Computed values

Compound  Space group  System  Theory  Remark  Result  expt.
VW3  Cmmm  (001) plane strained biaxially by -1%  WC  -  density of electronic states g(E) within roughly 0.2 eV on either side of the Fermi level 0.460 states/eV per atom  -
PdNi  Pmmn  -  PBE  -  density of electronic states g(E) within roughly 0.2 eV on either side of the Fermi level 1.536 states/eV per atom; mean Fermi velocity ⟨vF⟩ 2.351 10⁵ m/s; electron spin polarization in an energy window around EF -79.96 %; largest single-site spin moment (m_max) 0.842 μB  -
VSnS3Se  P3m1  -  r²SCAN  doubtful: the average over energy may be far from the value at the Fermi level itself, and can even change the other way  density of electronic states g(E) within roughly 0.2 eV on either side of the Fermi level 0.254 states/eV per atom  -
PdPb2  I4/mcm  (001) plane strained biaxially by -0.5%  r²SCAN  -  density of electronic states g(E) within roughly 0.2 eV on either side of the Fermi level 0.483 states/eV per atom; total energy per atom referenced to zero strain 0.470 meV/atom; mean biaxial stress (tension positive) -0.586 GPa  -
ordered CdS0.5Se0.5  P4/mmm  (001)-plane biaxial strain: +2%, cell clamped out of plane  PBE  doubtful  density of electronic states g(E) within roughly 0.2 eV on either side of the Fermi level 0.101 states/eV per atom  -
La2Mn2O3Se2  I4/mmm  moments aligned ferromagnetically  PBEsol  -  density of electronic states g(E) within roughly 0.2 eV on either side of the Fermi level 0.404 states/eV per atom; electron spin polarization in an energy window around EF -25.36 %; largest single-site spin moment (m_max) 3.537 μB  La2Mn2O3Se2 (tetragonal layered, I4/mmm): ordered moment 4.5 μB (for Mn, neutron powder diffraction)
In2GaN2Sb  P3m1  -  PBEsol  doubtful  density of electronic states g(E) within roughly 0.2 eV on either side of the Fermi level 0.243 states/eV per atom  -
TiTaSiGe  Pmmm  -4.5% biaxial strain in the (001) plane  vdW-DF-cx  doubtful: the average over energy may be far from the value at the Fermi level itself, and can even change the other way  density of electronic states g(E) within roughly 0.2 eV on either side of the Fermi level 0.515 states/eV per atom  -
MgSiPAs  R3m  (0001) plane strained biaxially by +3%  PBE+D3(BJ)  -  density of electronic states g(E) within roughly 0.2 eV on either side of the Fermi level 0.315 states/eV per atom; mean Fermi velocity ⟨vF⟩ 2.927 10⁵ m/s; mean biaxial stress (tension positive) 2.423 GPa  -
ZrNi2  Fd-3m  -  LDA  -  density of electronic states g(E) within roughly 0.2 eV on either side of the Fermi level 1.044 states/eV per atom  -
SnSeTe  P6_3mc  under an applied pressure of 1 GPa  LDA  -  density of electronic states g(E) within roughly 0.2 eV on either side of the Fermi level 0.563 states/eV per atom  -
Fe2CoZn  P4/mmm  using the Fe2CoAl cell parameters  revPBE  -  density of electronic states g(E) within roughly 0.2 eV on either side of the Fermi level 0.562 states/eV per atom; mean Fermi velocity ⟨vF⟩ 3.412 10⁵ m/s; electron spin polarization in an energy window around EF -51.23 %; largest single-site spin moment (m_max) 2.571 μB  -
B1 indium nitride  -  -  PBEsol  doubtful  density of electronic states g(E) within roughly 0.2 eV on either side of the Fermi level 0.015 states/eV per atom  -
InGa3N3Sb  P3m1  (0001) plane strained biaxially by -1%  LDA  -  density of electronic states g(E) within roughly 0.2 eV on either side of the Fermi level 0.144 states/eV per atom  -
LiAgSn  P63/mmc  -  LDA (VWN)  doubtful  density of electronic states g(E) within roughly 0.2 eV on either side of the Fermi level 0.260 states/eV per atom  -
MoGeSi  I4mm  (001) plane strained biaxially by -3%  r2SCAN+rVV10  -  density of electronic states g(E) within roughly 0.2 eV on either side of the Fermi level 0.122 states/eV per atom  -
HfTi2NbN4  P2/m  under an applied pressure of 16 GPa  LAK  -  density of electronic states g(E) within roughly 0.2 eV on either side of the Fermi level 0.375 states/eV per atom  -
Mn6PtNiN2  P4/mmm  (001) plane strained biaxially by +1.2%  r2SCAN+rVV10  -  density of electronic states g(E) within roughly 0.2 eV on either side of the Fermi level 1.209 states/eV per atom; total energy per atom referenced to zero strain 6.112 meV/atom; mean biaxial stress (tension positive) 8.036 GPa  -
CaHgSn2  P4/mmm  -  PBE  -  density of electronic states g(E) within roughly 0.2 eV on either side of the Fermi level 0.519 states/eV per atom  -
HgBa2CoO4  P4/mmm  +0.75% strain applied along the [100] axis  PBEsol  -  density of electronic states g(E) within roughly 0.2 eV on either side of the Fermi level 0.362 states/eV per atom; electron spin polarization in an energy window around EF -52.96 %; largest single-site spin moment (m_max) 1.607 μB; total energy per atom referenced to zero strain 0.285 meV/atom; uniaxial stress (tension positive) 0.778 GPa  -
CoAg3  P-6m2  (0001)-plane biaxial strain: +2%, cell clamped out of plane  RPBE  -  density of electronic states g(E) within roughly 0.2 eV on either side of the Fermi level 0.736 states/eV per atom; mean Fermi velocity ⟨vF⟩ 4.365 10⁵ m/s; electron spin polarization in an energy window around EF -60.15 %; largest single-site spin moment (m_max) 1.909 μB  -
Ti2CH  R-3m  using the Hf2CH cell parameters  PBEsol  -  density of electronic states g(E) within roughly 0.2 eV on either side of the Fermi level 0.614 states/eV per atom; mean Fermi velocity ⟨vF⟩ 3.034 10⁵ m/s  -
NbTi3Si3Ge  Pm  uniaxially strained by +2% along [100], zero transverse strain  PBEsol  -  density of electronic states g(E) within roughly 0.2 eV on either side of the Fermi level 0.603 states/eV per atom; total energy per atom referenced to zero strain 3.116 meV/atom; uniaxial stress (tension positive) 3.231 GPa  -
Ir2B3  C2/m  -0.75% strain applied along the [001] axis  r²SCAN  -  density of electronic states g(E) within roughly 0.2 eV on either side of the Fermi level 0.289 states/eV per atom; total energy per atom referenced to zero strain 0.340 meV/atom; uniaxial stress (tension positive) -1.433 GPa  -
MgTaOs2C4  P4mm  -  RPBE  -  density of electronic states g(E) within roughly 0.2 eV on either side of the Fermi level 0.300 states/eV per atom  -
NiSn  Pnma  -1.5% uniaxial strain along [001]  BLYP  -  density of electronic states g(E) within roughly 0.2 eV on either side of the Fermi level 0.285 states/eV per atom  -
ordered NbW0.5Mo0.5  Pmm2  (001) plane strained biaxially by +2%  PBEsol  -  density of electronic states g(E) within roughly 0.2 eV on either side of the Fermi level 0.637 states/eV per atom  -
ordered Hf0.5Ti0.5Ge  Pmma  -3.6% strain applied along the [001] axis  PBEsol  -  density of electronic states g(E) within roughly 0.2 eV on either side of the Fermi level 0.485 states/eV per atom; uniaxial stress (tension positive) -2.911 GPa  -
Ba2InBi  Amm2  applied [100]–[001] shear of +3.6%  WC  -  density of electronic states g(E) within roughly 0.2 eV on either side of the Fermi level 0.528 states/eV per atom; mean Fermi velocity ⟨vF⟩ 3.657 10⁵ m/s; total energy per atom referenced to zero strain 1.324 meV/atom; shear stress τ 0.295 GPa  -
In3NPAs  P3m1  (0001) plane strained biaxially by +4.5%  WC  -  density of electronic states g(E) within roughly 0.2 eV on either side of the Fermi level 0.097 states/eV per atom  -
Nb2W3C2N3  P-6m2  -1% biaxial strain in the (0001) plane  PBE  -  density of electronic states g(E) within roughly 0.2 eV on either side of the Fermi level 0.281 states/eV per atom; total energy per atom referenced to zero strain 5.028 meV/atom; mean biaxial stress (tension positive) -7.487 GPa  -
PdAuSn2  P-3m1  +1.5% strain applied along the [0001] axis  revPBE  -  density of electronic states g(E) within roughly 0.2 eV on either side of the Fermi level 0.365 states/eV per atom; mean Fermi velocity ⟨vF⟩ 9.297 10⁵ m/s  -